Simulation summary

| formula | symmetry | case | lab value | method | remark | result |
|---|---|---|---|---|---|---|
| Hg1 Pb3 Se3 Te1 | No. 160 | under 8 GPa | - | PET-OMAD-S (machine-learned potential) | without LO-TO splitting | highest phonon wavenumber at q = 0 (without LO–TO splitting) 162 1/cm |
| As2 Cs3 Cu2 Rb1 | No. 6 | - | - | vdW-DF3-opt1 | - | formation energy -0.4 eV per atom |
| BaSiF6 | Fm-3m | +4.5% biaxial strain in the (001) plane | - | GGA-PBEsol | - | static dielectric constant ε$_{0}$ 7 |
| Pb3 Si2 Sn3 | No. 156 | (0001) plane strained biaxially by +0.5% | - | GGA-PBEsol | - | V/N 33 Å³/atom |
| Ge1 Mg4 O8 Sn1 | No. 216 | - | - | PET-OMAD-S (machine-learned potential) | - | VRH shear modulus G 90.31 GPa; Young's modulus (Voigt–Reuss–Hill average) 226.5 GPa; maximum phonon frequency at Γ (simulation cell) 745.0 1/cm; ΔE$_{mix}$ vs. Fd-3m Mg$_{2}$GeO$_{4}$ and Fd-3m Mg$_{2}$SnO$_{4}$ 11.18 meV/atom; polycrystalline Poisson's ratio ν (Hill average) 0.254; longitudinal acoustic velocity (polycrystalline average) 7.709 km/s |
| Mo1 Te6 V2 | No. 12 | -1.5% uniaxial deformation along [010] | - | r2SCAN+D3(BJ) | - | elastic strain energy 2.074 meV/atom; stress along the uniaxial loading direction (positive for tension) -1.667 GPa |
| Cu2GeCl6 | R-3 | on the lattice of Cu2SnCl6 | - | r2SCAN+D3(BJ) | - | lowest zone-center optical phonon frequency (negative if imaginary) 53.73 1/cm |
| F1 H5 K2 Mg1 Zn1 | No. 107 | - | - | r2SCAN+D4 | - | m$_{e}$* 0.38 m_0 |
| B1 F1 S1 | No. 11 | - | - | AFQMC | - | cohesion energy 4.814 eV per atom |
| Al1 As1 B2 P2 | No. 44 | (100) plane strained biaxially by -0.5% | - | LDA+SOC | - | calculated direct gap E$_{g}$,dir 0.279 eV |
| Mo1 Ru1 | No. 51 | - | - | GGA-PBEsol | - | V/N 14 Å³/atom |
| W2Co3Al | Cmmm | -3.6% biaxial strain in the (001) plane | - | EAM (force field) | doubtful: it relaxed to a cell whose proportions differ from the given one's by over 8% | lowest zone-center optical phonon frequency (negative if imaginary) 64.97 1/cm |
| V5Cr3 | R32 | - | - | GGA-PBEsol | - | formation energy 0.1 eV per atom |
| ZrTaP | P-62m | - | - | HSE | - | formation energy -1.0 eV per atom |
| Cd1 Hg1 O2 | No. 123 | - | - | RPA@r2SCAN | - | ΔE$_{mix}$ vs. Fm-3m CdO and Fm-3m HgO 5.251 meV/atom |
| Al6 Hf1 Ru3 Ti2 | No. 44 | - | - | HSE | - | formation energy -0.7 eV per atom |
| perovskite potassium zinc fluoride | - | under 5 GPa | KZnF3 (Pm-3m) at ambient pressure: volume 13.29 Å³/atom (diffraction) | MACE-MPA-0 (machine-learned potential) | - | V/N 13 Å³/atom |
| Ag1 Cl3 Mg1 | No. 148 | (0001) plane strained biaxially by +4.5% | - | LDA | - | calculated band gap 3.0 eV |
| Mg2 Nb2 S7 | No. 12 | - | - | SevenNet-0 (machine-learned potential) | - | formation energy -0.9 eV per atom |
| S2 V3 | No. 139 | same cell size and shape as Ta$_{3}$S$_{2}$ | - | GGA-PBEsol | - | DOS within ~0.2 eV of E$_{F}$ 0.942 states/eV per atom |
| Au3 Ga1 Sr2 | No. 25 | - | - | PET-OMat-S (machine-learned potential) | - | formation energy -0.7 eV per atom |
| Ga1 In1 O8 W2 | No. 44 | under 1.5 GPa | - | MACE-MPA-0 (machine-learned potential) | without LO-TO splitting | highest phonon wavenumber at q = 0 (without LO–TO splitting) 727 1/cm |
| In1 Li1 Se1 Sn1 Te3 | No. 1 | - | - | PET-OMAD-S (machine-learned potential) | without LO-TO splitting | highest phonon wavenumber at q = 0 (without LO–TO splitting) 330 1/cm |
| Ge1 N1 Sc2 | No. 194 | - | - | GGA-PBEsol | without LO-TO splitting | highest phonon wavenumber at q = 0 (without LO–TO splitting) 488 1/cm |
| zinc blende magnesium selenide | No. 216 | (001) plane strained biaxially by +0.8% | - | SOGGA11 | doubtful: the cells may be in different spin or electronic states, so their differences needn't come from the stated change | V/N 28 Å³/atom |
| Cd1 Cu2 Mg2 | No. 139 | - | - | r²SCAN | - | V/N 18 Å³/atom |
| Cr4Mg | I4/m | - | - | LDA | doubtful: it includes the strain energy of another functional's geometry | formation energy 0.3 eV per atom |
| C1 Si5 | No. 119 | under 5 GPa | - | mBEEF | - | DOS within ~0.2 eV of E$_{F}$ 0.035 states/eV per atom |
| Na1 Rh1 S2 | No. 166 | - | - | TM | - | m$_{e}$* 0.38 m_0 |
| Ca1 S2 Sn1 | No. 123 | (001) plane strained biaxially by +1.5% | - | r²SCAN | - | (001) out-of-plane strain -0.442 % |
| N2 Sc1 Y1 | No. 59 | (001) plane strained biaxially by -0.75% | - | GGA-PBEsol | without LO-TO splitting | highest phonon wavenumber at q = 0 (without LO–TO splitting) 579 1/cm |
| S1 Ta6 Te3 | No. 38 | - | - | r2SCAN+D3(BJ) | doubtful | DOS within ~0.2 eV of E$_{F}$ 0.577 states/eV per atom |